crystal; space group; system; method; remark; result; measured
Hg₂ZnS₃; #119; -; PET-OMat-S+D3(BJ) (machine-learned potential); without LO-TO splitting; highest phonon wavenumber at q = 0 (without LO–TO splitting) 286 cm^-1; -
K₂NbBiO₆; #225; -; PBE; -; m_e* 0.25 m_0; -
SrSc₂TiO₆; #26; -; PBEsol; doubtful; m_e* 2.52 m_0; -
Mo₄AlC₃; #194; uniaxial strain ∥ [112̄0]: -3%; r2SCAN; -; calculated band gap 0.00 eV; -
HfSn₅N₈; #82; -; PBEsol; -; m_e* 0.10 m_0; -
trigonal Se; #154; -; PBE+D3(BJ); -; cell volume per atom 24.4 Å^3/atom; volume = 26.10 Å³/atom (diffraction)
vacancy-ordered layered perovskite Cs₃Bi₂Br₉; -; ε = +4.5% along [11̄00], all other strain components zero; PBEsol; -; "average nearest-neighbor distance 3.032 Å; minimum distance from Cs to its nearest neighbors 3.845 Å; longest Cs–neighbour distance in the first coordination sphere 4.219 Å"; -
HgZn₃S₂Te₂; #156; (0001) biaxial strain, ε_∥ = -3%, ε_⊥ = 0; PBEsol; -; "average nearest-neighbor distance 2.408 Å; minimum distance from Te to its nearest neighbors 2.535 Å; longest Te–neighbour distance in the first coordination sphere 2.730 Å"; -
Fe2HfTiO6; R3; at 3 GPa; LDA; -; net magnetization 0.00 μ_B/atom; -
PbSbAsO6; P-31c; +1.2% biaxial strain in the (0001) plane; PBEsol; -; m_e* 0.37 m_0; -
CrNiTe₂; #160; -; PBE; -; cell volume per atom 26.1 Å^3/atom; -
wurtzite InSb; #186; applied [11̄00]–[112̄0] shear of +0.75%; PBE; -; calculated band gap 0.00 eV; unstrained InSb (sphalerite, F-43m): band gap = 0.18 eV (at Γ)
SnSi6C7; R3m; +3% biaxial strain in the (0001) plane, other dimensions held; GFN1-xTB (tight binding); -; calculated direct band gap 2.760 eV; -
PbO; -; 2D sheet, uniaxial ΔL/L_0 = +6% along the in-plane direction orthogonal to a shortest lattice vector; r2SCAN; -; ionization energy 4.80 eV; -
Cd5SeTe4; I4/mmm; -; r2SCAN; -; electronic density of states near the Fermi level (within about 0.2 eV) 0.362 states/eV per atom; -
Sn₃PtS₈; #166; -; r2SCAN; -; calculated direct band gap 1.331 eV; -